{"compound": "N3WY(001) slab", "space_group": "Cmcm, No. 63", "system": "film 12.0 angstroms in thickness", "method": "TM", "E_vac − E_CBM [eV]": 4.73}
{"compound": "C2CaF6O6S2", "space_group": "R-3, No. 148", "method": "HSE06+D3", "a [Å]": 5.444, "c-axis lattice parameter [Å]": 31.11, "theoretical density [g/cm^3]": 2.110, "mean NN distance [Å]": 1.440, "average interlayer spacing [Å]": 10.37, "measured": "a = 5.605 Å (synchrotron X-ray powder diffraction)"}
{"compound": "ZrTi2N3", "space_group": "P-3m1", "system": "C substituting for N (site 4 of 4), 1 in 24", "method": "HSE06", "ΔE_sub [eV]": 1.64}
{"compound": "AuCaSb(11-20) slab", "space_group": "P63mc, No. 186", "system": "film 7.0 angstroms in thickness", "method": "HSE06", "remark": "doubtful: it includes the strain energy of another functional's geometry", "surface energy σ [J m⁻²]": 0.72}
{"compound": "12H polytype of cadmium(II) iodide", "space_group": "P-3m1, No. 164", "system": "free-standing 2D crystal, N = 3 layers", "method": "rev-vdW-DF2", "cleavage energy E_cl [J m⁻²]": 0.23}
{"compound": "Ca2NCl", "space_group": "P63/mmc", "method": "MACE-MPA-0 (machine-learned potential)", "mean atomic volume [Å3/atom]": 19.4}
{"compound": "SrRuSi2", "space_group": "P21/m", "method": "PBEsol", "lowest optical-branch frequency at the BZ center (negative for an imaginary mode) [1/cm]": 100.3}
{"compound": "silver aluminum oxide", "space_group": "Pna21, No. 33", "system": "B_Al center, 1/8 substitution", "method": "HSE06", "remark": "doubtful: it includes the strain energy of another functional's geometry", "ΔE_sub [eV]": 2.04}
{"compound": "LaPt2Zn2", "space_group": "P2/m, No. 10", "method": "HSE06", "electronic density of states near the Fermi level (within about 0.4 eV) [states/eV per atom]": 0.383}
{"compound": "NpFe2Ge2", "space_group": "I4/mmm", "system": "(100) surface, 4.0 Å film", "method": "PBEsol", "E_vac − E_F [eV]": 4.39}
{"compound": "MnCo8", "space_group": "I4/mmm", "system": "(001) surface, 3.5 Å film", "method": "PBEsol", "E_vac − E_F [eV]": 4.63}
{"compound": "MgNi4Sc", "space_group": "F-43m, No. 216", "system": "Mn_Ni center, 1/16 substitution", "method": "r2SCAN", "a [Å]": 6.822, "average distance from the dopant site to its 6 nearest neighbors [Å]": 2.405, "atomic volume change ΔΩ/Ω_0 [%]": 1.587}
{"compound": "ordered In0.375Ga0.625P0.875As0.125", "space_group": "Pmm2, No. 25", "system": "Pb_Ga center (site 4 of 5), 1/10 substitution", "method": "PBEsol", "remark": "doubtful", "ΔE_sub [eV]": 1.78}
{"compound": "calcium iridate(0001) slab", "space_group": "R-3, No. 148", "system": "film 14.5 angstroms in thickness", "method": "HSE06", "magnetic moment per atom [μB per atom]": 0.20}
{"compound": "ordered Hf0.5Zr0.5S0.5Se1.5", "space_group": "Cm, No. 8", "system": "free-standing 2D crystal, N = 2 layers", "method": "r2SCAN+D3(BJ)", "remark": "doubtful", "E_vac − E_CBM [eV]": 5.23}
{"compound": "Al3LaMn", "space_group": "Pm-3m, No. 221", "system": "Al_La[0] center, 40-atom supercell, referenced to the pure elements", "method": "N12", "defect formation energy [eV]": 3.78}